First-principles data

Within DFT (LDA), TlYTe2 [R3m] (on the lattice of TlBiTe2) (remark: without LO-TO splitting) is found to have a highest zone-center phonon frequency of 168 cm⁻¹.
Within SevenNet-0 (machine-learned potential), MgZn$_{3}$Se$_{2}$Te$_{2}$ [P3m1] (-1.2% isotropic strain within the (0001) plane) (remark: without LO-TO splitting) is found to have a highest zone-center phonon frequency of 286 cm⁻¹.
Within DFT-HSE06, Ba$_{5}$Se$_{4}$Te [I4/m] (remark: without LO-TO splitting) is found to have a highest zone-center phonon frequency of 131 cm⁻¹.
titanium trisulfide [Cmcm] was studied in DFT (LDA) (remark: without LO-TO splitting), where its highest zone-center phonon frequency equals 523 cm⁻¹. Experiment gives TiS3 (monoclinic, P21/m) a highest zone-centre phonon of 556 cm⁻¹ (300 K, Raman spectroscopy).
Mn$_{2}$InGa$_{2}$ [Cmmm] was studied in DFT-PBEsol (remark: not the ground state; without LO-TO splitting), where its highest zone-center phonon frequency equals 268 cm⁻¹.
Mo2CSi [Pmm2] was studied in DFT-PBEsol (remark: without LO-TO splitting), where its highest zone-center phonon frequency equals 565 cm⁻¹.
Within BLYP, Rb$_{2}$SeBr$_{4}$ [I4/mmm] (+2% isotropic strain within the (110) plane) (remark: without LO-TO splitting) is found to have a highest zone-center phonon frequency of 156 cm⁻¹.
Within DFT-HSE06, Ni$_{2}$In$_{2}$Sb [P$\bar{3}$m1] (remark: without LO-TO splitting) is found to have a highest zone-center phonon frequency of 171 cm⁻¹.
TaW$_{2}$Ti [C2/m] was studied in EAM (force field) (remark: without LO-TO splitting), where its highest zone-center phonon frequency equals 285 cm⁻¹.
Within SevenNet-0 (machine-learned potential), Pb3In2O5Se [P4/mmm] (remark: without LO-TO splitting) is found to have a highest zone-center phonon frequency of 606 cm⁻¹.
Within DFT-PBEsol, RbPt2Se3 [R-3m] (remark: without LO-TO splitting) is found to have a highest zone-center phonon frequency of 230 cm⁻¹.
AuGeAs$_{2}$ [C2/m] was studied in DFT-HSE06 (remark: without LO-TO splitting), where its highest zone-center phonon frequency equals 262 cm⁻¹.